First-principles data

- NbMn2Al (space group Fm-3m, #225), biaxially strained by -0.5% in the (001) plane: SevenNet-0 (machine-learned potential) energy relative to the unstrained cell 0.681 meV/atom, mean in-plane stress, positive in tension -1.601 GPa
- LiNbO3 (space group C2/m): PW91 calculated smallest direct gap 3.739 eV [observed: LiNbO3 (R3c): smallest direct gap = 4.12 eV (optical absorption)]